crystal, space group, system, experimental value, method, remark, result
Ba2YInTe5, Cmc21, -, "volume = 35.49 Å³/atom (153 K, diffraction)", optB86b-vdW, -, V/N 35.8 A^3/atom
CsSbSe2, P21/c, -, -, HSEsol, -, theoretical minimum direct band gap 2.20 eV
rhombohedral NiS, -, -, -, r2SCAN+rVV10, in its own antiferromagnetic order, net magnetization 0.00 μB per atom
Tl3AsSe3, No. 160, -, "C33 = 37.2 GPa (acoustic velocity), C44 = 8.15 GPa (acoustic velocity)", revPBE, it relaxed far from the starting structure, elastic stiffness c33 2.1 GPa; elastic stiffness c44 0.6 GPa; elastic stiffness c66 2.2 GPa
alpha-BiB3O6, C2, -, bulk modulus = 38 GPa (high-pressure powder XRD), r2SCAN, -, bulk modulus 52 GPa
MoPt2-type VPt2, -, -, formation enthalpy = -0.3856 eV/atom (direct synthesis calorimetry at 1473 K), vdW-DF2, -, E_form -0.49 eV/atom
corundum-type Mg4Ta2O9, -, r²SCAN-relaxed geometry, -, r2SCAN with independent particles and HSE06's gap, -, high-frequency dielectric constant 3.59
HfGeO4, No. 88, -, -, RPBE, -, elastic stiffness c33 258 GPa; elastic stiffness c44 60.1 GPa; elastic stiffness c66 94.9 GPa